First-principles data

r²SCAN predicts that Y2Pt2In (Cmmm) (without spin polarization) has a calculated density of 9.96 g/cm3, an energy of cohesion of 5.55 eV atom⁻¹ and a Fermi-level density of states of 0.47 per eV per atom. r²SCAN gives GdIr2Ge2 (P4/nmm) a compression modulus of 173 GPa. r²SCAN predicts that Fe3Si2 (Pnma) has a calculated density of 6.02 g/cm3, a formation energy with respect to competing phases of 91 meV per atom, an energy of cohesion of 4.82 eV atom⁻¹ and a Fermi-level density of states of 0.46 per eV per atom. r2SCAN+rVV10 predicts that BaFe2Cl8 (I-4) has a calculated smallest direct gap of 2.13 eV. r²SCAN gives KMoF4 (C2/c) a calculated density of 3.62 g/cm3, a formation energy with respect to competing phases of 31 meV per atom and an energy of cohesion of 4.45 eV atom⁻¹. r2SCAN+rVV10 predicts that V2MoO8 (P1) has a V/N of 12.9 Å^3/atom. In the lab, V2MoO8 (Cmm2) shows a volume of 13.18 Å³/atom (diffraction). r2SCAN+rVV10 predicts that PaCCl (P213) has a net spin moment of 0.00 μB/atom. a Pourbaix diagram (PBE, with tabulated energies of ions and oxides) predicts that Pb(OH)I (Pnma) (pH: 5 9, window: concentration) has a maximum Pourbaix decomposition energy over pH 5 to 9 and 0.6 to 1 V of 0.05 eV atom⁻¹, a maximum fraction of atoms other than O and H dissolved or released as gas at pH 5 to 9 and 0.6 to 1 V of 100 %, a Pilling–Bedworth-type ratio (O-containing solid product volume over parent volume) at the point of lowest stability in the pH 5 to 9, 0.6 to 1 V window of 0.0 and a decimal logarithm of the peak solubility in mol/kg for 5 ≤ pH ≤ 9 and 0.6 V ≤ E ≤ 1 V of -4.0. r2SCAN+U predicts that FeV2O4 (I41/amd) has a calculated density of 4.85 g/cm3 and a formation energy with respect to competing phases of -38 meV per atom. Measurements on FeV2O4 (spinel, Fd-3m) find a density of 4.89 g/cm³ (X-ray density). r²SCAN gives Tl4U3O11 (C2/m) a net spin moment of 0.00 μB/atom. r²SCAN predicts that CaLa3Mn4O12 (Pm) has a net spin moment of 0.75 μB/atom. When La0.75Ca0.25MnO3 (alloy, orthorhombic, Pnma) is measured, the saturation moment per atom is 0.626 μB. r2SCAN+U gives RbCr2F6 (P2/m) (remark: the magnetic order is undecided) a maximum local magnetic moment of 3.09 μ_B, a saturation magnetic polarisation Js of 0.63 T and a magnitude of the spin polarization at the Fermi level of 100 %.